Simulation summary

Crystal & Space group & System & Theory & Result & experimental value \\
\hline
BaTe₃(210) surface & P4̄2₁m & - & DFT-r2SCAN & E_surf 0.34 J m-2 & - \\
ordered GaSb₀.₁₂₅As₀.₈₇₅(110) surface & F4̄3m & - & RPBE & adsorption energy of atomic carbon at the GGA-RPBE level 4.15 eV & - \\
Cu₁₆Zn₈Sn₇MoS₃₂ & Cm & - & r²SCANh & computed band gap E_g 1.22 eV & - \\
CaZnSi₂O₆ clinopyroxene & - & - & DFT-r2SCAN & ρ_calc 3.85 g/cm3; energy relative to competing phases 10 meV per atom; E_coh 5.87 eV atom⁻¹ & - \\
Mg₂Ni₃P(0001) surface & R3̄m & - & RPBE & adsorption energy of atomic oxygen at the GGA-RPBE level -0.12 eV; adsorption energy of atomic nitrogen at the GGA-RPBE level -0.32 eV; difference in energy of adsorption (N minus O) at the GGA-RPBE level -0.206 eV & - \\
Cd₂P₂O₇ & C2/c & - & DFT-r2SCAN & shear modulus 43 GPa; modulus of elasticity 114 GPa & - \\
Zr3NbC2N2 & R-3m & (01-18) surface & DFT-r2SCAN & workfunction 3.03 eV & - \\
HfO₂ & Pbcn & - & DFT-HSE06 & computed smallest valence-to-conduction band separation at the same k-point 6.47 eV; computed E_gap with SO coupling 6.41 eV & HfO2 (monoclinic, P21/c): smallest direct gap = 5.61 eV (powder, 300 K, diffuse reflectance); HfO2 (phase not stated): band gap = 6.0 eV (gate oxide) \\
LiNd2RuO6 & P21/c & - & DFT-r2SCAN & shear modulus 62 GPa; modulus of elasticity 160 GPa & - \\
CuHgSe₂(110) surface & I4̄2d & - & r²SCAN+rVV10 & workfunction 5.67 eV & - \\
Mg4TcIn8Sn3As16 & I-4m2 & - & r²SCAN+rVV10 & cell volume per atom 27.3 A^3/atom & - \\
V3GaC & Cmcm & dilute Sb solute & DFT-r2SCAN & enthalpy of solution of Sb 0.16 eV; solution energy of Sb at the solubility limit 0.80 eV; Sb impurity relaxation volume Ω_rel 6.3 Å3 & - \\
RuAuSb6 & C2/m & (001) surface & r²SCAN+rVV10 & E_surf 0.83 J m-2 & - \\
BiRhTe & P2₁3 & - & r²SCANh & computed band gap E_g 0.54 eV & - \\
Zr₅Te(201) surface & C2/m & - & DFT-r2SCAN & E_surf 1.29 J m-2 & - \\
YIn(PO₄)₂ & I4̄m2 & - & DFT-HSE06 & computed band gap E_g 5.32 eV & - \\
SmInS₃(0001) surface & R3c & - & r²SCAN+rVV10 & E_surf 0.47 J m-2 & - \\
CaSn4Te5 & R-3m & - & DFT-HSE06 & computed band gap E_g 0.62 eV & - \\
Magnéli phase V₅O₉ & - & - & r²SCAN+U & volumetric swelling on lithium uptake 2.8 %; average open-circuit voltage (OCV) for Li insertion 1.99 V; energy above the convex hull of competing phases when fully loaded with lithium 54 meV per atom; lithium atoms accommodated per host formula unit 1; average binding energy of interstitial Li 1.99 eV & - \\
ThSbTe & P4/nmm & - & r²SCAN+rVV10 & cell volume per atom 29.8 A^3/atom & - \\
AgBiSCl₂ & Cmcm & - & DFT-HSE06 & computed band gap E_g 2.03 eV & - \\
Hf4TaN4 & I4/m & pair: Hf Ta & PET-MAD scaled to r²SCAN, in a cluster expansion on structures that the potential relaxed and DFT didn't & disordering temperature T_dis (DFT-scaled MLIP-CE) 2510 K; degree of antisite disorder at T = 1000 K from an ML-potential cluster expansion rescaled to DFT 2.6 %; DFT-scaled ordering energy (ML potential cluster expansion) 61 meV per atom & - \\
Ba₆MgHf(BO₃)₆ & R3̄ & - & DFT-r2SCAN & ρ_calc 5.22 g/cm3; energy relative to competing phases 19 meV per atom; E_coh 6.46 eV atom⁻¹ & - \\
Ni₃TeO₆ & R3 & v_O⁰ & DFT-r2SCAN & vacancy-induced change in total magnetic moment 0.00 μ_B & - \\
NdNi₂Ge₂(103) surface & I4/mmm & nonmagnetic calculation & DFT-r2SCAN & E_surf 1.18 J m-2 & - \\
Cd5OS4 & I-4 & (120) surface & r²SCAN+rVV10 & ionization energy (IE) calculated with a semilocal XC functional 6.25 eV; semilocal electron affinity χ = E_vac − E_C 5.17 eV & - \\
La₆Rh₃Au & P2₁/m & - & DFT-r2SCAN & cell volume per atom 29.7 A^3/atom & - \\
La₃TlO & Pm3̄m & - & r²SCAN+rVV10 & shear modulus 40 GPa; modulus of elasticity 101 GPa & - \\
Gd₂ZrO₅ & Pnma & - & DFT-r2SCAN & heat of formation -3.70 eV atom⁻¹ & - \\
Chevrel-type CdMo₆Se₈ & - & - & DFT-HSE06 & computed band gap E_g 0.00 eV & - \\
AlB2-type ZrB₂ & - & single strontium impurity atom & DFT-r2SCAN & heat of solution of strontium on the zirconium sublattice 1.71 eV; heat of solution of strontium on the zirconium sublattice at the solubility limit 2.94 eV; ΔV per Sr-for-Zr substitution 8.8 Å3 & - \\
Rh₂FeSn(102) surface & I4/mmm & - & DFT-r2SCAN & E_surf 1.79 J m-2 & - \\